First-principles data

[WC] antifluorite dilithium sulfide, (110) face, film 6.1 angstroms in thickness: calculated energy band gap = 3.21 eV
[PET-OMat-S+D3(BJ) (machine-learned potential)] Bi3SbTe6 (Pm): formation enthalpy = -0.20 eV per atom
[PW91] fluorite-type cobalt disilicide (Fm-3m), (111) face, film 9.2 angstroms in thickness: work function φ = 5.23 eV [expt.: CoSi2 (Fm-3m): work function = 4.62 eV (polycrystal)]
[DFT (PBEsol)] ScInGa2N4 (Pm): crystallographic density Dx = 5.675 g cm⁻³, average nearest-neighbor distance = 1.986 Å, unit-cell parameter a = 5.299 Å, cell length b = 3.333 Å, unit cell dimension c = 5.886 Å, lattice parameter β (conventional cell) = 90.14 °
[rVV10] Y2GeI2 (R-3m), isolated sheet, 3-layer stack (remark: doubtful: the gap is so narrow that the bands may be crossed or inverted): calculated energy band gap = 0.10 eV
[DFT (PBE)] In5AlP6 (Pm), substitutional S on the P site (site 3 of 6), sublattice concentration 1/12: ΔE_sub = 0.10 eV
[DFT (PBE)] SrCo2As2 (I4/mmm): N(E) within ~0.4 eV of EF = 0.692 states/eV per atom, near-EF spin polarization = 19.52 %, maximum spin magnetic moment on a single atom = 0.508 μB
[DFT (PBEsol)] YScNb2O8 (P2), neutral vacancy on the Nb sublattice (4-fold site), 24-atom simulation cell: average outward displacement of the defect's nearest neighbors = 0.427 Å, displacement d_max of the most displaced host atom = 0.587 Å
[DFT (PBE)] In (Im-3m), Pb substituting for In, 1 in 32 (remark: doubtful): N(E) within ~0.4 eV of EF = 0.570 states/eV per atom
[r2SCAN+SOC] 1T-platinum(IV) selenide (P-3m1) (remark: doubtful: it includes the strain energy of another functional's geometry): formation enthalpy = -0.41 eV per atom
[PBE+D3(BJ)] NbW2MoS8 (Cm), substitutional P on the S site (site 6 of 8), 12.5% P-doped: N(E) within ~0.4 eV of EF = 0.394 states/eV per atom
[PET-MAD-S 1.6 (machine-learned potential)] Si3Ge (Imm2), neutral Si interstitial, Si-rich limit, 32-atom supercell: defect formation enthalpy ΔHf = 3.68 eV
[hybrid DFT (HSE06)] Ge2SSe, neutral S-on-Se antisite in a sheet, 32-atom simulation cell: E_vac − E_CBM = 3.04 eV
[DFT (r2SCAN)] Zr2CN (P4/mmm), (110) surface, 4.6 Å film: work function φ = 2.33 eV
[MACE-MPA-0 (machine-learned potential)] Li4TaBiNb2O12 (R3): average volume per atom = 11.4 Å³ per atom
[WC] Ge3Si5 (Cmm2), neutral Si-on-Ge antisite (next to 1 Ge and 3 Si), 32-atom simulation cell: calculated width of the largest electronic gap close to EF = 0.328 eV, calculated energy gap between occupied and unoccupied states = 0.328 eV
[DFT (LDA)] Ga2AlP3 (P3m1), (11-20) surface, 7.8 Å film: ionisation energy = 5.64 eV
[MS2] lithium aluminum diselenide (R-3m), neutral vacancy on the Al sublattice, 28-atom supercell, referenced to the pure elements (remark: doubtful: it includes the strain energy of another functional's geometry): defect formation enthalpy ΔHf = 4.96 eV
[DFT (PBEsol)] rock-salt ZrN (Fm-3m), (110) surface, 6.4 Å film: work function φ = 2.99 eV [expt.: ZrN (Fm-3m): work function = 3.9 eV]
[DFT (PBEsol)] Heusler LuCu2In, (110) face, film 4.6 angstroms in thickness: N(E) within ~0.2 eV of EF = 0.499 states/eV per atom
[r2SCAN+rVV10] K3NbO8 (I-42m), neutral vacancy on the K sublattice (12-fold site), 24-atom simulation cell: cell spin magnetic moment = 1 μB, maximum spin magnetic moment on a single atom = 0.112 μB
[RPBE] hafnium titanate (C2/m), (100) face, film 15.1 angstroms in thickness (remark: doubtful: it includes the strain energy of another functional's geometry): surface formation energy = 0.75 J m⁻²
[DFT (PBE)] NaLiBa2H6 (Fm-3m), substitutional Pb on the Na site, sublattice concentration 1/4: ΔE_sub = 3.45 eV
[DFT (LDA)] Si5C (C2/m), substitutional As on the Si site (site 1 of 5), sublattice concentration 1/20: N(E) within ~0.4 eV of EF = 0.146 states/eV per atom
[PET-OMAD-S (machine-learned potential)] Mo2ReS3Se3 (Cm), isolated sheet, 1 ML (remark: doubtful: it includes the strain energy of another functional's geometry): formation enthalpy = -0.65 eV per atom
[DFT (PBE)] PtNi5 (Cmmm): average volume per atom = 11.8 Å³ per atom
[DFT (PBEsol)] HfZrO3S (Pmm2), neutral vacancy on the S sublattice, 24-atom simulation cell: displacement d_max of the most displaced host atom = 0.272 Å
[DFT (LDA)] MoWS4 (Cm) (remark: doubtful): me* = 0.67 m₀
[PET-OMat-S (machine-learned potential)] CoNiGe2Si2 (R3m): compression modulus = 137 GPa
[RPBE] beta-elemental tin (I41/amd), (110) face, film 6.2 angstroms in thickness: calculated energy band gap = 0.00 eV [expt.: bulk Sn (I41/amd): band gap = 0 eV (a metal, no gap)]
[MACE-MPA-0 (machine-learned potential)] L12 Pt3Zn: average volume per atom = 15.1 Å³ per atom [expt.: volume = 14.75 Å³/atom (diffraction)]
[PET-OMAD-S (machine-learned potential)] Cs3SrPb2Cl9 (P-3m1) (remark: doubtful: the cell and its end members may not have kept one structure): enthalpy of mixing ΔH_mix from the Pm-3m end members CsPbCl3 and CsSrCl3 = 6.358 meV per atom